EuAg5 [F-43m] was studied in r2SCAN meta-GGA, where its magnetic moment equals 1.2 μB/atom.
VPbO2 [R-3m] (+2% strain along [11-20], no Poisson relaxation) was studied in optB88-vdW, where its magnetic moment equals 0.4 μB/atom.
Within LDA (VWN), VS2 [P63/mmc] (lattice parameters set to NbS2 values) is found to have a magnetic moment of 0.2 μB/atom.
Sb2CrO2Te3 [I4/mmm] (lattice parameters set to Sb2CrO2Se3 values) was studied in HSE06 hybrid DFT, where its magnetic moment equals 0.4 μB/atom.
Cr2MoFe [R-3m] was studied in GGA-PBEsol, where its magnetic moment equals 0.0 μB/atom.
Within r2SCAN+SOC, Ce2NBi [P4/nmm] is found to have a magnetic moment of 0.5 μB/atom.
Within B3LYP, defect chalcopyrite MnGa2Se4 ((001) in-plane biaxial strain of -3.6%) is found to have a magnetic moment of 0.7 μB/atom.
HfCuNiAl [F-43m] (lattice parameters set to HfPdNiAl values) was studied in TPSS, where its magnetic moment equals 0.0 μB/atom.
Within BEEF-vdW, Fe3N2 [I4/mmm] (+1.5% strain along [100], no Poisson relaxation) (remark: not the ground state) is found to have a magnetic moment of 0.0 μB/atom.
Within r2SCAN+SOC, LuMn2Sb2 [P-3m1] is found to have a magnetic moment of 0.0 μB/atom.
Within r2SCAN meta-GGA, MnNi5 [Cmmm] (+3.38% shear strain between [100] and [010]) is found to have a magnetic moment of 1.2 μB/atom.
Within vdW-DF-cx, Mn2IrB2 [Cmmm] is found to have a magnetic moment of 1.0 μB/atom.
Within PBEsol+SOC, MoMn2Pt [P4/mmm] (on the lattice of CrMn2Pt) is found to have a magnetic moment of 0.4 μB/atom.
ordered Fe2As0.5P0.5 [Imma] was studied in optB88-vdW (remark: not the ground state), where its magnetic moment equals 1.0 μB/atom.
Within r2SCAN meta-GGA, ordered Pt4NiZn0.5Hg0.5 [I4/mmm] is found to have a magnetic moment of 0.3 μB/atom.
Within DFT-LDA, FeCo2Pb [Fm-3m] is found to have a magnetic moment of 1.3 μB/atom.
Sr2Mn2OSe2F2 [I4/mmm] was studied in PBEsol+SOC, where its magnetic moment equals 0.0 μB/atom.
double perovskite Ba2MnWO6 [Fm-3m] was studied in r2SCAN meta-GGA (remark: not the ground state), where its magnetic moment equals 0.5 μB/atom.
Within TM, TiVIr2O8 [Immm] is found to have a magnetic moment of 0.0 μB/atom.
Within MS1, Ca2MoCuN2 [Pmmm] is found to have a magnetic moment of 0.4 μB/atom.
Within r2SCAN meta-GGA, ordered Fe2Sb0.75As0.25 [I4mm] is found to have a magnetic moment of 1.8 μB/atom.
Within r2SCAN meta-GGA, VCuPd2 [I-4m2] is found to have a magnetic moment of 0.4 μB/atom.
MnCo4Ga3 [R-3m] was studied in v2-sregTM, where its magnetic moment equals 0.7 μB/atom.
Na2NiO2 [R-3m] was studied in PBEsol+SOC, where its magnetic moment equals 0.3 μB/atom.
L10 MnPd [P4/mmm] (ε_[110] = -1.5%, uniaxial) was studied in SCAN, where its magnetic moment equals 0.0 μB/atom.
Within r2SCAN meta-GGA, Ni3PtAu4 [R-3m] is found to have a magnetic moment of 0.3 μB/atom.
Within r2SCAN meta-GGA, VSe [P63/mmc] ((0001) in-plane biaxial strain of -0.8%) (remark: not the ground state) is found to have a magnetic moment of 1.5 μB/atom.
Within GGA-PBEsol, Cu3PdNi4 [R-3m] is found to have a magnetic moment of 0.2 μB/atom.
Mn2CoSn [F-43m] was studied in PBEsol+SOC, where its magnetic moment equals 1.9 μB/atom. Measurements on it find a saturation moment per atom of 0.745 μB (polycrystal, 5 K, SQUID).
Cs3CuF6 [P-1] (at 4 GPa) was studied in r2SCAN+D3(BJ)-ATM, where its magnetic moment equals 0.2 μB/atom.
Within rev-vdW-DF2, Co3Zn [P4/mmm] is found to have a magnetic moment of 1.1 μB/atom.
ScMnNiPt [F-43m] was studied in HISS, where its magnetic moment equals 1.5 μB/atom.